First-principles data

Calculations on ZrReSi (P4/nmm) with r2SCAN meta-GGA yield a V/N of 16.9 Å³ per atom. With r2SCAN meta-GGA, we obtain for BCo7H9Nd5 (P4/nmm, no. 129) (remark: 4f levels left out) a theoretical band-gap energy of 0.00 eV. With r2SCAN meta-GGA, we obtain for AgNbO4 (P21/c) a magnetic moment per atom of 0.00 μ_B/atom. With r²SCAN+rVV10, we obtain for BiRh3S6 (Pca2_1, no. 29) a formation energy per atom of -0.53 eV atom⁻¹. Calculations on AgFe3Ru3 (Pmm2, no. 25) with r2SCAN meta-GGA (remark: the magnetic order is undecided) yield a largest site-resolved magnetic moment of 2.97 μ_B, a magnetisation μ0M of 1.01 T, an abs((N_↑ − N_↓)/(N_↑ + N_↓)) at EF of 22 % and a lowest energy among non-FM spin configurations, referenced to FM of 0.0 meV per magnetic atom. Calculations on PdTa2O7 (C2221) with r²SCAN+rVV10 yield a magnetic moment per atom of 0.00 μ_B/atom. Calculations on NSe4SrV3 (Cmc2_1, no. 36) with r2SCAN meta-GGA yield a crystal density of 5.21 g/cm³, an energy above the convex hull of competing phases of 154 meV per atom, a cohesive energy of 4.64 eV atom⁻¹ and a density of states at the Fermi energy of 0.32 per eV per atom. Calculations on O4WZr (C2/m, no. 12) with r2SCAN meta-GGA yield a formation energy per atom of -2.76 eV atom⁻¹. Calculations on FeMn2O6Ru (R3, no. 146) with r²SCAN+U yield a crystal density of 5.62 g/cm³ and an energy above the convex hull of competing phases of 25 meV per atom. Calculations on AgBi3Sn2 (P4bm, no. 100) with r²SCAN+rVV10 yield a formation energy per atom of 0.10 eV atom⁻¹. Calculations on S5SbSe (P1, no. 1) with G0W0@r²SCAN (with r²SCAN's spin-orbit coupling added) yield a theoretical G0W0+SOC direct band gap of 2.70 eV and a lowest direct bandgap relative to the fundamental bandgap (one-shot GW with spin-orbit interaction) of 0.01 eV. Calculations on CrGe2 (Pnma, no. 62) with r2SCAN meta-GGA yield a crystal density of 7.04 g/cm³, an energy above the convex hull of competing phases of 133 meV per atom, a cohesive energy of 3.62 eV atom⁻¹ and a density of states at the Fermi energy of 0.32 per eV per atom. With r²SCAN+rVV10, we obtain for Bi2KO6V (Cc, no. 9) a formation energy per atom of -1.97 eV atom⁻¹. With r2SCAN meta-GGA, we obtain for Mg3N4Ta2 (C2/m, no. 12) a magnetic moment per atom of 0.00 μ_B/atom. With r2SCAN meta-GGA, we obtain for CoGaAl2 (C2/m) a V/N of 14.3 Å³ per atom. As measured, MgSiO3 (R-3) has a highest zone-centre phonon of 802 cm⁻¹ (powder, 293 K, Raman spectroscopy). With r²SCAN, harmonic, we obtain for MgSiO3 (magnesium metasilicate) (R32, no. 155) a min ω_opt(Γ) (r2SCAN, < 0 if imaginary) of 231 cm⁻¹, a highest Γ-point phonon frequency without LO-TO splitting (r2SCAN) of 842 cm⁻¹, a lowest cell-doubling phonon frequency (r2SCAN, negative if imaginary) of 186 cm⁻¹, a softest unstable phonon frequency calculated with the r2SCAN functional (negative, or 0 if there is none) of 0 cm⁻¹, a maximum phonon frequency (r2SCAN) of 916 cm⁻¹ and a r²SCAN mean phonon frequency of 500 cm⁻¹. With r²SCAN+rVV10, we obtain for the (001) surface of Na4CdO3 (Cc) (remark: may be polar) a surface energy per unit area of 0.74 J m-2. Calculations on CdCo4Zr (F-43m, no. 216) with r2SCAN meta-GGA yield a formation energy per atom of -0.11 eV atom⁻¹. Calculations on Co4Ge2MnTi (Amm2, no. 38) with r2SCAN meta-GGA yield a formation energy per atom of -0.31 eV atom⁻¹. With r²SCAN+U, we obtain for IrNi2O5 (C2/c, no. 15) a formation energy per atom of -1.01 eV atom⁻¹. With r2SCAN meta-GGA, we obtain for Fe9Sn (P-1) a largest site-resolved magnetic moment of 2.84 μ_B, a magnetisation μ0M of 2.18 T, an abs((N_↑ − N_↓)/(N_↑ + N_↓)) at EF of 37 % and a lowest energy among non-FM spin configurations, referenced to FM of 21 meV per magnetic atom. With G0W0@HSE06 with spin-orbit coupling, we obtain for Au2Sn3S4 (R-3m) (start: HSE06) an energy margin of the topological classification (G0W0) of 0.09 eV. With r²SCAN+U+rVV10, we obtain for FeO5PdSb (P2/m, no. 10) a largest site-resolved magnetic moment of 4.02 μ_B, a magnetisation μ0M of 0.00 T, an abs((N_↑ − N_↓)/(N_↑ + N_↓)) at EF of 0.00 % and a lowest energy among non-FM spin configurations, referenced to FM of -30 meV per magnetic atom. Calculations on Co15P49 (R-3, no. 148) with r2SCAN meta-GGA yield a crystal density of 4.34 g/cm³, an energy above the convex hull of competing phases of 26 meV per atom, a cohesive energy of 4.15 eV atom⁻¹ and a density of states at the Fermi energy of 0.19 per eV per atom.